Computed values

ScNiSi (Pnma) was studied in DFT-PBE, where its lattice constant a equals 6.421 Å, its lattice constant b equals 4.010 Å and its lattice constant c equals 6.949 Å. Experiment gives it a = 6.392 Å (powder, Guinier X-ray diffraction, on the paper's own axes).

Ba2LaTaO6 (Pmm2) (at 2 GPa) was studied in DFT-PBEsol, where its lattice constant a equals 4.051 Å, its lattice constant b equals 7.924 Å, its lattice constant c equals 5.342 Å, its density equals 6.686 g/cm³, its mean distance to the nearest neighbour equals 2.126 Å and its shortest distance from La to its first shell of neighbours equals 2.212 Å.

TiMo3Se4Te4 (Pm) was studied in rev-vdW-DF2, where its lattice constant a equals 6.181 Å, its lattice constant b equals 3.437 Å, its lattice constant c equals 13.36 Å, its density equals 6.881 g/cm³, its mean distance to the nearest neighbour equals 2.613 Å and its β of the conventional cell equals 98.77 °.

MoSSe (P3m1, #156) (+1.5% biaxial strain in the (0001) plane) was studied in PBE+D3(BJ), where its lattice constant a equals 3.259 Å, its lattice constant c equals 24.66 Å, its density equals 6.060 g/cm³, its mean distance to the nearest neighbour equals 2.464 Å, its shortest distance from S to its first shell of neighbours equals 2.415 Å and its longest distance from S to its first shell of neighbours equals 2.426 Å. Experimentally, MoSSe (P3m1) has a = 3.25 Å (film, 1 layer, 13 K, STM height profile).

Within DFT-PBEsol, ordered Sn0.75Si0.25O2 (R-3, #148) is found to have a lattice constant a of 6.907 Å, a lattice constant c of 8.818 Å, a density of 7.003 g/cm³ and a mean distance to the nearest neighbour of 1.905 Å.

Within PBE+D3(BJ), Al4C2Sn (R3m) (at 2 GPa) is found to have a lattice constant a of 3.215 Å, a lattice constant c of 34.80 Å, a density of 4.008 g/cm³, a mean distance to the nearest neighbour of 2.130 Å, a shortest distance from C to its first shell of neighbours of 1.877 Å and a longest distance from C to its first shell of neighbours of 2.133 Å.

NiSi8Ti7 (Cm, #8) (-3% biaxial strain in the (001) plane) was studied in DFT-PBE, where its lattice constant a equals 9.626 Å, its lattice constant b equals 7.010 Å, its lattice constant c equals 6.827 Å, its density equals 4.458 g/cm³, its mean distance to the nearest neighbour equals 2.416 Å and its shortest distance from Si to its first shell of neighbours equals 2.333 Å.

Within DFT-PBEsol, rock-salt TiN (Fm-3m) is found to have a lattice constant a of 4.206 Å, a density of 5.523 g/cm³ and a mean distance to the nearest neighbour of 2.103 Å. Experimentally, TiN (Fm-3m) has a = 4.242 Å (cubic) and a density of 5.29 g/cm³.

ordered RuGe0.5Si0.5 (P21, #4) (+1% biaxial strain in the (001) plane) was studied in DFT-PBEsol, where its lattice constant a equals 4.802 Å, its lattice constant b equals 4.809 Å, its lattice constant c equals 4.717 Å, its density equals 9.236 g/cm³, its mean distance to the nearest neighbour equals 2.414 Å and its shortest distance from Ge to its first shell of neighbours equals 2.434 Å.

Within DFT-r2SCAN, AlCuF12Pt2 (P-1, #2) is found to have a lattice constant a of 4.966 Å, a lattice constant b of 5.336 Å, a lattice constant c of 8.727 Å, a density of 6.010 g/cm³ and a mean distance to the nearest neighbour of 1.889 Å.

Within PBE+D3(BJ), HfS8Ti2Zr (P3m1, #156) (+1.5% biaxial strain in the (0001) plane) is found to have a lattice constant a of 3.556 Å, a lattice constant c of 22.32 Å, a density of 4.226 g/cm³, a mean distance to the nearest neighbour of 2.495 Å, a shortest distance from S to its first shell of neighbours of 2.455 Å and a longest distance from S to its first shell of neighbours of 2.539 Å.

Within DFT-PBE, YInN2 (P4/nmm) (+1.6% uniaxial strain along [110]) is found to have a lattice constant a of 3.466 Å, a lattice constant c of 9.374 Å, a density of 6.837 g/cm³, a mean distance to the nearest neighbour of 2.296 Å, a shortest distance from In to its first shell of neighbours of 2.236 Å and a longest distance from In to its first shell of neighbours of 2.474 Å.

Within DFT-PBE, AlBSb2 (P-4m2, #115) is found to have a lattice constant a of 4.030 Å, a lattice constant c of 5.926 Å, a density of 4.853 g/cm³, a mean distance to the nearest neighbour of 2.443 Å, a shortest distance from B to its first shell of neighbours of 2.380 Å and a longest distance from B to its first shell of neighbours of 2.380 Å.

Within PBE+D3(BJ), As5O12Sb3 (P1, #1) is found to have a lattice constant a of 4.516 Å, a lattice constant b of 5.505 Å, a lattice constant c of 13.20 Å, a density of 4.733 g/cm³ and a mean distance to the nearest neighbour of 1.844 Å.

A sheet of HfSTe was studied in DFT-PBEsol, where its lattice constant a equals 3.731 Å, its mean distance to the nearest neighbour equals 2.635 Å, its height between the outermost atoms equals 3.201 Å, its shortest distance from Hf to its first shell of neighbours equals 2.515 Å and its longest distance from Hf to its first shell of neighbours equals 2.515 Å.

Within DFT-PBEsol, MoP3TaW (R3, #146) is found to have a lattice constant a of 5.607 Å, a lattice constant c of 9.667 Å, a density of 10.48 g/cm³ and a mean distance to the nearest neighbour of 2.460 Å.

Hg6S2Se3Te (P3m1, #156) (-1% biaxial strain in the (0001) plane) was studied in DFT-r2SCAN, where its lattice constant a equals 4.311 Å, its lattice constant c equals 21.61 Å, its density equals 7.792 g/cm³, its mean distance to the nearest neighbour equals 2.627 Å, its shortest distance from Te to its first shell of neighbours equals 2.781 Å and its longest distance from Te to its first shell of neighbours equals 2.828 Å.

Within DFT-r2SCAN, CGeSi2 (P3m1, #156) (-1.2% uniaxial strain along [0001]) is found to have a lattice constant a of 3.459 Å, a lattice constant c of 5.826 Å, a density of 3.873 g/cm³, a mean distance to the nearest neighbour of 2.032 Å, a shortest distance from C to its first shell of neighbours of 1.903 Å and a longest distance from C to its first shell of neighbours of 2.066 Å.

BiO4Sb (Cmmm, #65) was studied in DFT-PBEsol, where its lattice constant a equals 7.140 Å, its lattice constant b equals 7.341 Å, its lattice constant c equals 3.274 Å, its density equals 7.639 g/cm³, its mean distance to the nearest neighbour equals 2.055 Å and its shortest distance from Bi to its first shell of neighbours equals 2.298 Å.

Within PBE+U, B8EuNi2Y (I4/mmm, #139) is found to have a lattice constant a of 7.612 Å and a lattice constant c of 8.583 Å.

Within DFT-PBEsol, AlGaO3 (R3c, #161) (at 2.5 GPa) is found to have a lattice constant a of 4.872 Å, a lattice constant c of 13.14 Å, a density of 5.337 g/cm³ and a mean distance to the nearest neighbour of 1.878 Å.

AgCuF4Na (Pc, #7) was studied in DFT (LDA), where its lattice constant a equals 3.193 Å, its lattice constant b equals 9.480 Å, its lattice constant c equals 5.545 Å, its density equals 5.352 g/cm³, its mean distance to the nearest neighbour equals 1.995 Å and its β of the conventional cell equals 91.34 °.

Within DFT-PBEsol, Ge3NbSi7W4 (Cm, #8) is found to have a lattice constant a of 20.02 Å, a lattice constant b of 4.586 Å, a lattice constant c of 4.607 Å, a density of 9.818 g/cm³, a mean distance to the nearest neighbour of 2.615 Å and a β of the conventional cell of 96.37 °.

HfZr2GeO8 (P-4m2) (at 12 GPa) was studied in DFT-PBEsol, where its lattice constant a equals 3.461 Å, its lattice constant c equals 10.22 Å, its density equals 7.619 g/cm³, its mean distance to the nearest neighbour equals 1.994 Å, its shortest distance from Ge to its first shell of neighbours equals 1.947 Å and its longest distance from Ge to its first shell of neighbours equals 1.947 Å.

O8Ti3V (Cmmm, #65) (-1.2% biaxial strain in the (001) plane) was studied in DFT-PBEsol, where its lattice constant a equals 6.383 Å, its lattice constant b equals 6.415 Å, its lattice constant c equals 5.880 Å, its density equals 4.449 g/cm³, its mean distance to the nearest neighbour equals 1.920 Å and its shortest distance from V to its first shell of neighbours equals 1.905 Å.

Within DFT-PBEsol, wurtzite-derived N2SiZn (+0.75% uniaxial strain along [100]) is found to have a lattice constant a of 5.280 Å, a lattice constant b of 6.224 Å, a lattice constant c of 5.024 Å, a density of 4.887 g/cm³, a mean distance to the nearest neighbour of 1.816 Å and a shortest distance from Zn to its first shell of neighbours of 2.022 Å. Measurements on N2SiZn (Pna21) find a = 5.246, b = 6.28, c = 5.022 Å (powder XRD, on the paper's own axes).

Within PBE+D3(BJ), 2H-SSeW is found to have a lattice constant a of 3.215 Å, a lattice constant c of 12.44 Å, a density of 8.796 g/cm³, a mean distance to the nearest neighbour of 2.451 Å, a shortest distance from Se to its first shell of neighbours of 2.531 Å and a longest distance from Se to its first shell of neighbours of 2.531 Å.

Cu2KSe4Ta (Ama2, #40) was studied in DFT-r2SCAN, where its lattice constant a equals 7.747 Å, its lattice constant b equals 19.12 Å, its lattice constant c equals 5.678 Å, its density equals 5.237 g/cm³, its mean distance to the nearest neighbour equals 2.553 Å and its shortest distance from K to its first shell of neighbours equals 3.454 Å. Measurements on it find a = 7.662, b = 18.829, c = 5.66 Å (diffraction, on the paper's own axes).

Within PBE+D3(BJ), W3MoSe8 (Pmm2) (+2.4% uniaxial strain along [010]) is found to have a lattice constant a of 3.275 Å, a lattice constant b of 13.08 Å, a lattice constant c of 5.674 Å, a density of 8.739 g/cm³, a mean distance to the nearest neighbour of 2.533 Å and a shortest distance from W to its first shell of neighbours of 2.530 Å.

Within DFT-PBE, O4SnW (P4/mmm, #123) (-2.4% biaxial strain in the (110) plane) is found to have a lattice constant a of 3.535 Å, a lattice constant c of 5.001 Å, a density of 9.743 g/cm³, a mean distance to the nearest neighbour of 2.136 Å, a shortest distance from O to its first shell of neighbours of 2.122 Å and a longest distance from O to its first shell of neighbours of 2.655 Å.

Within DFT-PBEsol, O6Sr2TiZr (P4/mmm, #123) (at 2 GPa) is found to have a lattice constant a of 4.020 Å, a lattice constant c of 7.972 Å, a density of 5.288 g/cm³, a mean distance to the nearest neighbour of 2.127 Å, a shortest distance from Ti to its first shell of neighbours of 1.901 Å and a longest distance from Ti to its first shell of neighbours of 2.010 Å.

HgInO (Cmme, #67) (at 9 GPa) was studied in DFT-PBEsol, where its lattice constant a equals 6.738 Å, its lattice constant b equals 9.613 Å, its lattice constant c equals 3.222 Å, its density equals 10.55 g/cm³ and its mean distance to the nearest neighbour equals 2.249 Å.